Calculations on Ca6S5Se (C2/m) (at 6 GPa) with hybrid DFT (HSE06) yield a theoretical band gap of 3.09 eV.
With r²SCAN+rVV10, we obtain for Sr2CuI6 (C2/m, monoclinic) a theoretical band gap of 0.00 eV.
With HLE16, we obtain for SnSi3 (Cm) a theoretical band gap of 1.02 eV.
With DFT (r2SCAN), we obtain for zinc-blende gallium nitride (F-43m, cubic) (+3% uniaxial deformation along [111]) a theoretical band gap of 1.88 eV. Experiment gives unstrained GaN (zincblende, F-43m) a band gap of 3.28 eV (0 K).
With PBEsol+DMFT, we obtain for A15 Nb3Ga (Pm-3n, cubic) a theoretical band gap of 0.00 eV. Measurements on it find a band gap of 0 eV (A15, a metal, no gap).
Calculations on VNb2W3 (P4/mmm, tetragonal) with DFT-PBEsol yield a theoretical band gap of 0.00 eV.
Calculations on Al7As2Sb5 (R3m, rhombohedral) (+2% uniaxial deformation along [11-20]) with hybrid DFT (HSE06) yield a theoretical band gap of 0.98 eV.
With hybrid DFT (HSE06), we obtain for YPt2Si2 (I4/mmm) a theoretical band gap of 0.00 eV. As measured, YPt2Si2 (P4/nmm) has a band gap of 0 eV (a metal, no gap).
With optB88-vdW, we obtain for Sc2Sn (P63/mmc) a theoretical band gap of 0.00 eV.
With hybrid DFT (HSE06), we obtain for ScW2B4 (Immm, orthorhombic) a theoretical band gap of 0.00 eV.
With GW (G0W0@PBE), we obtain for LiBeAs (P4/nmm, tetragonal) ((100) in-plane biaxial strain of -3%) a theoretical band gap of 1.34 eV.
With DD-RSH-CAM, we obtain for SrAl2O4 (strontium aluminate) (Fd-3m, cubic) a theoretical band gap of 6.85 eV. When SrAl2O4 (P21) is measured, the optical gap is 6.5 eV (onset of fundamental absorption in VUV spectra).
With hybrid DFT (HSE06), we obtain for MgYAu2Cd2 (P-3m1, trigonal) ((0001) in-plane biaxial strain of +1.5%) a theoretical band gap of 0.00 eV.
With PBE0-1/3, we obtain for RaPdBr6 (R-3m, rhombohedral) a theoretical band gap of 2.44 eV.
With hybrid DFT (HSE06), we obtain for Li2YRhO4 (P2/m, monoclinic) (keeping the Li2ScRhO4 lattice) a theoretical band gap of 3.16 eV.
With hybrid DFT (HSE06), we obtain for YTiNO2 (I212121) a theoretical band gap of 2.49 eV.
Calculations on MgGeAsP (I212121) with hybrid DFT (HSE06) yield a theoretical band gap of 1.98 eV.
With HISS+SOC, we obtain for ZnZr3 (P-6m2, hexagonal) a theoretical band gap of 0.00 eV.
With OFR2, we obtain for ordered Cd0.2Zn0.8S0.4Te0.6 (R3m, rhombohedral) a theoretical band gap of 0.56 eV.
With hybrid DFT (HSE06), we obtain for Ti6PdCd (Pm-3) a theoretical band gap of 0.00 eV.
With hybrid DFT (HSE06), we obtain for SrAgAl2Si (Imm2, orthorhombic) a theoretical band gap of 0.00 eV.
Calculations on MgTiSe3 (R-3) with N12-SX yield a theoretical band gap of 1.08 eV.
With PBEsol+DMFT, we obtain for Ta3Mn (Cmmm, orthorhombic) (keeping the W3Mn lattice) a theoretical band gap of 0.00 eV.
Calculations on ordered Ba0.5Ca0.5ZnAl (P-3m1, trigonal) with HSEsol yield a theoretical band gap of 0.00 eV.
With DFT-PBEsol, we obtain for Ni5SiAs (P4/mmm, tetragonal) (+0.5% uniaxial deformation along [001]) a theoretical band gap of 0.00 eV.
With hybrid DFT (HSE06), we obtain for Cu2ZnSiSe2Te2 (Fmm2) (+2% uniaxial strain along [001]) a theoretical band gap of 1.04 eV.
With TPSSh, we obtain for Cs2HgPbS4 (C2, monoclinic) a theoretical band gap of 1.98 eV.
Calculations on BaCu2Bi2 (P4/nmm, tetragonal) with hybrid DFT (HSE06) yield a theoretical band gap of 0.00 eV.
Calculations on Sr3NBi (Pm-3m) with hybrid DFT (HSE06) yield a theoretical band gap of 0.89 eV. As measured, Sr3NBi (Pm-3m) has a band gap of 0.89 eV (powder, diffuse reflectance).
With hybrid DFT (HSE06), we obtain for ordered Mg0.5Cd0.5Se (P-4m2, tetragonal) ((100) in-plane biaxial strain of +1.5%) a theoretical band gap of 2.21 eV.
With hybrid DFT (HSE06), we obtain for InGaAlP3 (P3m1, trigonal) ((0001) in-plane biaxial strain of +0.5%) a theoretical band gap of 1.95 eV.
With DD-PBE0, we obtain for Cs2K3NaH4F2 (C2) (+1.5% biaxial strain in the (001) plane, other dimensions held) a theoretical band gap of 6.04 eV.